We ran TPSS on tetragonal MgMnS2 (space group P-4m2) (remark: doubtful) and found that its hole mass (harmonic mean over directions) is 1.700 m_e.
When monoclinic ordered Hf0.5Zr0.5O2 (space group Pc) (pressurized to 4.5 GPa) is calculated with PBE, the lattice constant a is 5.122 Å, the lattice constant b is 5.218 Å, the lattice constant c is 5.290 Å, the density is 7.944 g/cm³, the mean distance to the nearest neighbour is 2.083 Å and the shortest distance from Hf to its first shell of neighbours is 2.053 Å.
We ran PBE on BaAl4 (space group I4/mmm) (-1.5% biaxial strain in the (100) plane) and found that its lattice constant c is 11.15 Å, its density is 3.495 g/cm³, its mean distance to the nearest neighbour is 2.841 Å, its shortest distance from Ba to its first shell of neighbours is 3.495 Å, its longest distance from Ba to its first shell of neighbours is 3.638 Å and its strain normal to the (100) plane is 1.094 %. When unstrained BaAl4 (tetragonal, I4/mmm) is measured, a = 4.539, c = 11.17 Å. When unstrained BaAl4 (I4/mmm) is measured, the density is 3.54 g/cm³ (X-ray density).
We ran HSE06@PBE on orthorhombic YNbO4 (space group Pmc21) and found that its calculated band gap is 4.90 eV. In experiments on YNbO4 (C2/c), the band gap is 4.4 eV (transmittance).